| Formula | Space group | Case | Method | Remark | Result | measured |
|---|---|---|---|---|---|---|
| sodium barium iridium hydride NaBaIrH6 | F-43m | Ru_Ir defect, substituted fraction x = 1/4 | PET-OMat-S (machine-learned potential) | - | energy of substitution 1.5 eV | - |
| Cd3S2Se | Fdd2 | Te_Se defect, substituted fraction x = 1/4 | ωB97X | - | calculated largest spacing between adjacent energy levels near the Fermi level 6.125 eV; calculated highest occupied to lowest unoccupied eigenvalue gap 6.125 eV | - |
| intermetallic Sc2CuGa2 | C2/m | (010) surface plane, film 8.2 angstroms in thickness | DFT-r2SCAN | - | calculated band-gap energy 0.0 eV | - |
| Mn2InTaO6 | R3 | Tl substituting for In, 1 in 4 | DFT-HSE06 | - | calculated largest spacing between adjacent energy levels near the Fermi level 2.689 eV; calculated highest occupied to lowest unoccupied eigenvalue gap 2.689 eV; net spin magnetisation per cell 0.000 μB; maximum site-projected spin moment 4.400 μB | - |
| silver indium fluoride Ag5InF8 | I-4 | neutral O_i defect, 28-atom host supercell | DFT-r2SCAN | - | net spin magnetisation per cell 2 μB; maximum site-projected spin moment 0.860 μB | - |
| SrCaZn2As3 | P-1 | neutral Zn-on-As antisite (7-fold site), 28-atom cell | DFT-PBEsol | - | calculated highest occupied to lowest unoccupied eigenvalue gap 0.000 eV | - |
| hafnium zirconium nitride HfZr5N6 | P-6m2 | neutral Vac_N defect (site 1 of 3), 48-atom host supercell | DFT-r2SCAN | - | N(E) within ~0.4 eV of E_F 0.276 states/eV per atom | - |
| gadolinium copper oxide GdCuO3 | R-3c | Cd_Cu defect, substituted fraction x = 1/8 | PBEsol+DMFT | - | max. long-lived d moment (PM state) 0.173 μB; largest equal-time local magnetic moment of any d shell 0.952 μB | - |
| La4Ge2As | I-42d | - | DFT-r2SCAN | - | N(E) within ~0.4 eV of E_F 0.712 states/eV per atom | - |
| InGa5P3As3 | Pmm2 | neutral As_Ga defect (next to 4 As), 24-atom host supercell | DFT-r2SCAN | - | avg. 1NN radial relaxation around the defect (+ outward, − inward) 0.138 angstrom; greatest distance moved by any host atom 0.161 angstrom | - |
| zinc indium germanide ZnInGe | P-1 | - | SevenNet-l3i5 (machine-learned potential) | doubtful: it relaxed to a cell whose proportions differ from the given one's by over 8% | average volume per atom 21 Å³ per atom | - |
| CoB2SnO6 | R-3 | - | PBEsol+DMFT | - | max. long-lived d moment (PM state) 2.882 μB; largest equal-time local magnetic moment of any d shell 2.903 μB | - |
| Ba6NO3F2 | C2/m | neutral Vac_O defect (site 1 of 2), 36-atom cell, chemical potentials of the pure elements | DFT-HSE06 | doubtful: it includes the strain energy of another functional's geometry | energy of formation 6.0 eV | - |
| Ti2CrPt2CuAl2 | P-4m2 | Mg_Ti defect, substituted fraction x = 1/8 | DFT-PBEsol | - | N(E) within ~0.4 eV of E_F 0.576 states/eV per atom | - |
| U2AsN2 | P-3m1 | - | OFR2 | - | N(E) within ~0.2 eV of E_F 1.024 states/eV per atom; spin polarisation of the electronic states near the Fermi level 86.35 %; maximum site-projected spin moment 1.474 μB | ordered moment 1.6 μB (for U, 4 K, neutron diffraction) |
| intermetallic W4PtCuAl10 | Fmmm | Sn_Al defect (next to 6 Al, 1 Cu, 1 Pt and 4 W), substituted fraction x = 1/20 | DFT-PBEsol | - | N(E) within ~0.4 eV of E_F 0.316 states/eV per atom | - |
| strontium iridium zinc oxide SrIrZnO5 | C2/c | neutral Vac_O defect (site 2 of 3), 32-atom host supercell | DFT-r2SCAN | doubtful | avg. 1NN radial relaxation around the defect (+ outward, − inward) 0.238 angstrom; greatest distance moved by any host atom 0.437 angstrom | - |
| MgY3Pd2CuAl2 | Amm2 | - | DFT-PBEsol | - | formation energy from the elements -0.7 eV atom⁻¹ | - |
| MoN | P63/mmc | Lu substituting for Mo (site 1 of 2), 25% Lu | OFR2 | doubtful: the average over energy may be far from the value at the Fermi level itself, and can even change the other way | N(E) within ~0.4 eV of E_F 0.348 states/eV per atom | - |
| cobalt nickel indium antimonide Co2Ni2InSb | P-6m2 | (11-20) surface plane, film 6.4 angstroms in thickness | DFT-r2SCAN | not the ground state | N(E) within ~0.2 eV of E_F 0.644 states/eV per atom; spin polarisation of the electronic states near the Fermi level -36.09 %; maximum site-projected spin moment 2.050 μB | - |
| manganese cobalt bismuth sulfide MnCo2Bi3S6 | C2/m | - | DFT-HSE06 | doubtful | ΔH_mix relative to MnBiS2 (R-3m) and CoBiS2 (R-3m) 23.26 meV/atom | - |
| intermetallic Ni3In | Pm-3m | Au_Ni defect, substituted fraction x = 1/24 | DFT (LDA) | doubtful: the smearing may have much effect on the result | net spin magnetisation per cell 0.001 μB; maximum site-projected spin moment 0.000 μB | - |
| Cd3Hg5Be2S2Te8 | Pm | - | DFT-r2SCAN | - | ΔH_mix relative to Cd4BeSTe4 (R3m) and Hg4BeSTe4 (R3m) -2.058 meV/atom | - |
| strontium cadmium nickel oxide SrCdNi6O8 | Pm-3 | - | DFT-r2SCAN | - | average volume per atom 10 Å³ per atom | - |
| intermetallic Mg5Ta4 | I4/mmm | - | AM05 | doubtful: it includes the strain energy of another functional's geometry | formation energy from the elements 0.2 eV atom⁻¹ | - |
| B2 PdAl | - | Hf_Pd defect, 6.25% Hf doping | DFT-r2SCAN | - | lattice parameter a 3.073 angstrom; mean distance between the dopant and its 8 nearest neighbours 2.764 angstrom; volume change per atom 2.196 % | - |
| GaAl4B3N8 | Cm | neutral N_i defect, 48-atom host supercell | HLE17 | - | net spin magnetisation per cell 0.999 μB; maximum site-projected spin moment 0.330 μB | - |
| YTaN2O | Pmc21 | (010) surface, 10.9 Å film | vdW-DF-C09 | doubtful: it includes the strain energy of another functional's geometry | E_surf 1.5 J/m^2 | - |
| rubidium lithium zinc oxide RbLiZnO2 | C2/m | (110) surface plane, film 12.7 angstroms in thickness | DFT-HSE06 | - | E_vac − E_CBM 1.2 eV | - |
| HfFe5 | F-43m | neutral Hf-on-Fe antisite (16-fold site), 24-atom cell | DFT-r2SCAN | - | N(E) within ~0.4 eV of E_F 0.427 states/eV per atom; spin polarisation of the electronic states near the Fermi level -15.14 %; net spin magnetisation per cell 42.27 μB; maximum site-projected spin moment 3.037 μB | - |
| CrAl3 | P63/mmc | (0001) surface, 9.1 Å film | PBEsol+SOC | - | magnetic moment 0.4 μB per atom | - |
| lanthanum nickel phosphide LaNiP | P63/mmc | - | optB88-vdW | - | N(E) within ~0.4 eV of E_F 0.592 states/eV per atom | - |